DFT results

Task: estimate the r2SCAN meta-GGA result for Zr2PdGa (P4/mmm).
Answer: ρ(300 K) 30 μΩ·cm

Q: What does r2SCAN meta-GGA give for LaSi2Al2 (I4/mmm)?
A: The ρ(300 K) is 32 μΩ·cm.

Task: estimate the r2SCAN meta-GGA result for TaNb2AlB8 (P6/mmm, #191).
Answer: ρ(300 K) 15 μΩ·cm

Task: estimate the r2SCAN meta-GGA result for Zr2As (P-62m) (on the lattice of Ti2As).
Answer: ρ(300 K) 74 μΩ·cm

Q: What does r2SCAN meta-GGA give for CaLaS2 (R-3m, #166) (same cell size and shape as CaYS2)?
A: The ρ(300 K) is 23 μΩ·cm.

Task: estimate the r2SCAN meta-GGA result for Ta3Ni (Pm-3n, #223).
Answer: ρ(300 K) 63 μΩ·cm

Task: estimate the DFT (PBEsol) result for Hf3Zr (Pmm2).
Answer: ρ(300 K) 36 μΩ·cm

Q: What does DFT (PBEsol) give for ZrPd2P2 (P-3m1, #164)?
A: The ρ(300 K) is 21 μΩ·cm.

Q: What does DFT (PBEsol) give for TaWGeSi3 (P4mm)?
A: The ρ(300 K) is 15 μΩ·cm.

Q: What does DFT (PBEsol) give for zirconium carbosulfide MAX phase?
A: The ρ(300 K) is 13 μΩ·cm.
Measurements on it find a resistivity of 176 μΩ cm (211 MAX phase, hexagonal, ceramic, 99.2% dense, 293.15 K, four-probe).

Task: estimate the r2SCAN meta-GGA result for Nb2VAu2 (I4/mmm, #139).
Answer: ρ(300 K) 45 μΩ·cm

Task: estimate the r2SCAN meta-GGA result for HfV2C3 (P-3m1, #164).
Answer: ρ(300 K) 84 μΩ·cm

Task: estimate the r2SCAN meta-GGA result for NiCuAl2 (Fm-3m).
Answer: ρ(300 K) 5 μΩ·cm

Q: What does DFT (PBEsol) give for MoIrPt (I4mm)?
A: The ρ(300 K) is 13 μΩ·cm.

Task: estimate the r2SCAN meta-GGA result for VIr3 (P63/mmc, #194).
Answer: ρ(300 K) 12 μΩ·cm

Q: What does r2SCAN meta-GGA give for Ta2SiB (P63/mmc, #194) (same cell size and shape as Ta2GaB)?
A: The ρ(300 K) is 15 μΩ·cm.